Computed values

bismuth vanadium oxide (Bi6VO12) [R-3, #148] by r2SCAN (remark: has imaginary modes; without LO-TO splitting) -> highest zone-center phonon frequency 695 cm-1
InGa3As4 [P-43m] by r2SCAN+rVV10 (remark: without LO-TO splitting) -> highest zone-center phonon frequency 255 cm-1
Cu2MgSiTe4 [I-42m, #121] by r2SCAN+rVV10 (remark: without LO-TO splitting) -> highest zone-center phonon frequency 358 cm-1
Dy-Co-In compound DyCoIn5 [P4/mmm, #123] by r2SCAN (remark: without LO-TO splitting) -> highest zone-center phonon frequency 198 cm-1
La3CuSiS7 [P63, #173] by r2SCAN (remark: without LO-TO splitting) -> highest zone-center phonon frequency 546 cm-1
Hf3BN2 [Immm, #71] by r2SCAN (remark: without LO-TO splitting) -> highest zone-center phonon frequency 676 cm-1
Ba2Cu2TeSF2 [P4mm, #99] by r2SCAN (remark: has imaginary modes; without LO-TO splitting) -> highest zone-center phonon frequency 279 cm-1
K2ZnCr4O14·2H2O [P-1, #2] by r2SCAN (remark: without LO-TO splitting) -> highest zone-center phonon frequency 3544 cm-1
ZrF4 [P-1] by r2SCAN (remark: without LO-TO splitting) -> highest zone-center phonon frequency 618 cm-1
B2 YZn [Pm-3m, #221] by r2SCAN (remark: without LO-TO splitting) -> highest zone-center phonon frequency 148 cm-1
TlNb2PS10 [Pc, #7] by r2SCAN+rVV10 (remark: without LO-TO splitting) -> highest zone-center phonon frequency 620 cm-1
lanthanum nickel oxide (La2NiO4) [I4/mmm, #139] by r2SCAN+U (remark: has imaginary modes; without LO-TO splitting) -> highest zone-center phonon frequency 670 cm-1
Ba3MgPt2O9 [P-3m1] by r2SCAN (remark: without LO-TO splitting) -> highest zone-center phonon frequency 712 cm-1
vanadium(III) oxyfluoride [Pmn21, #31] by r2SCAN+U (remark: has imaginary modes; without LO-TO splitting) -> highest zone-center phonon frequency 718 cm-1
calcium metavanadate [C2/m, #12] by r2SCAN (remark: without LO-TO splitting) -> highest zone-center phonon frequency 1001 cm-1; vs experiment: highest zone-centre phonon = 958 cm⁻¹ (powder, Raman spectroscopy)
CuHgSI [Pna21, #33] by r2SCAN+rVV10 (remark: without LO-TO splitting) -> highest zone-center phonon frequency 351 cm-1